First-principles data

With r2SCAN, we obtain for PdPtGeSi in Pm (-1.2% uniaxial strain along [001]) a lattice constant a of 6.135 Å, a lattice constant b of 3.622 Å, a lattice constant c of 11.22 Å, a density of 10.72 g/cm³, a mean distance to the nearest neighbour of 2.442 Å and a shortest distance from Ge to its first shell of neighbours of 2.469 Å. Calculations on Ga$_2$Mg$_4$O$_7$ in P6$_3$/mmc (at 8 GPa) with PBEsol yield a hole mass (harmonic mean over directions) of 2.580 m_e. Calculations on ZnCdS$_2$ in P3m1 with revPBE yield a formation energy of -0.66 eV/atom. Calculations on Al$_8$NAs$_4$Sb$_3$ in P3m1 with PET-OMat-S (machine-learned potential) yield a formation energy of -0.24 eV/atom. With r2SCAN, we obtain for AlNbO4 in Pbcn (+2.4% biaxial strain in the (001) plane) an electron effective mass of 1.12 m_e. With SevenNet-l3i5 (machine-learned potential), we obtain for Na4Mn4PAs3 in P4mm (+1.6% biaxial strain in the (100) plane, other dimensions held) an energy relative to the unstrained cell of 1.261 meV/atom and a mean in-plane stress, positive in tension of 0.656 GPa. Calculations on LaBiO$_3$ in R3c with PET-OMat-S (machine-learned potential) yield a volume of 17.5 Å³/atom. Calculations on SnFeBa$_2$O$_6$ in P4/mmm (uniaxial [001] strain of -0.75%) with PBEsol (remark: doubtful) yield a density of states within about 0.2 eV of the Fermi level of 0.101 states/eV per atom and a spin polarisation near the Fermi level of 4.14 %. With PBEsol, we obtain for InSc$_2$N$_3$ in P$\bar{3}$m1 an elastic constant C33 of 384.9 GPa, an elastic constant C44 of 102.3 GPa, a Poisson's ratio (Hill average) of 0.244, a longitudinal speed of sound in a polycrystal of 7.917 km/s, a transverse speed of sound in a polycrystal of 4.608 km/s and an elastic Debye temperature of 672.1 K. Calculations on cubic double perovskite WMgSr$_2$O$_6$ ((001) plane strained biaxially by +3.6%, remaining dimensions unchanged) with r2SCAN yield a calculated smallest direct gap of 3.227 eV. When unstrained WMgSr2O6 (I4/m) is measured, the optical gap is 3.6 eV (at room temperature, from the onset of optical absorption). With r2SCAN, we obtain for VNb$_4$N$_5$ in C2/m (remark: not the ground state; doubtful: it includes the strain energy of another functional's geometry) a formation energy of -1.14 eV/atom. With PBEsol, we obtain for W2MoSi6 in C222 (+1.5% biaxial strain in the (100) plane) (remark: without LO-TO splitting) a highest zone-center phonon of 406 cm-1. With HSEsol, we obtain for LiNaS$_2$ in P3m1 a calculated smallest direct gap of 2.227 eV. Calculations on ZrTiO4 in Pmmm (+1% uniaxial strain along [001]) with PBE yield a hole mass (harmonic mean over directions) of 2.591 m_e, an energy relative to the unstrained cell of 1.144 meV/atom and a uniaxial stress, positive in tension of 3.388 GPa. Calculations on Zr2MoHfSi4 in Pm with PBE yield a density of states within about 0.2 eV of the Fermi level of 0.537 states/eV per atom. Calculations on GeSi$_3$ in P3m1 (-2% (10$\bar{1}$0) biaxial strain) with GFN1-xTB (tight binding) (remark: without LO-TO splitting) yield a highest zone-center phonon of 465 cm-1. In experiments on Si0.75Ge0.25 (diamond-type random alloy, Fd-3m), the highest zone-centre phonon is 502 cm⁻¹ (film, 300 K, Raman scattering).